compound  space group  system  functional  remark  result  measured
HfNb2Mo  P4/mmm, #123  (110) facet, film thickness 9.1 Å  TM  doubtful: it includes the strain energy of another functional's geometry  surface energy γ 2.40 J m⁻²  -
Sr3In4Ga2  C2/m, #12  -  PBEsol  without LO-TO splitting  highest optical phonon frequency at Γ 177 cm⁻¹  -
ordered Ir3Sn0.75Ge0.25  P-42m, #111  -  PET-OMat-S (machine-learned potential)  -  B0 251 GPa  -
NbCrTe5  P21/m  (001) surface, 20.1 Å film  HSE06  -  calculated E_gap 0.00 eV  -
LaTiP2O8  C2, #5  N-on-O substitution (N_O) (site 4 of 4), 1 out of 32  r2SCAN  -  unit-cell parameter a 8.055 angstrom; cell length b 5.257 angstrom; cell parameter along the c axis 7.307 angstrom; average nearest-neighbor distance at the doped site 1.579 angstrom; volumetric strain based on volume per atom -0.012 %  -
YSc6N7  Immm, #71  neutral Sc-site vacancy (V_Sc) (site 2 of 3), cell size N_atoms = 28  r2SCAN  -  average outward displacement of the defect's nearest neighbors 0.143 angstrom; maximum host-atom displacement 0.155 angstrom  -
MgAg3Ga3  R-3m, #166  -  PBEsol  -  B0 73 GPa  -
CrPdAs  Pnma, #62  (001) facet, film thickness 11.3 Å  HSE06  -  calculated E_gap 0.00 eV  -
CaPtF6  R-3, #148  Mg-on-Ca substitution (Mg_Ca), 1 out of 4  r2SCAN+D3(BJ)-ATM  -  substitutional energy 1.68 eV  -
HfVTa2Ge2  I4mm, #107  -  HSE06  -  average volume per atom 17.2 Å³/atom  -
ScS  P63/mmc, #194  (11-20) facet, film thickness 3.6 Å  BEEF-vdW  -  calculated E_gap 0.00 eV  bulk ScS (Fm-3m): band gap 0 eV (metallic, no gap)
In3Al2AsSb4  I-4m2, #119  -  WC  doubtful: it includes the strain energy of another functional's geometry  enthalpy of formation -0.12 eV atom⁻¹  -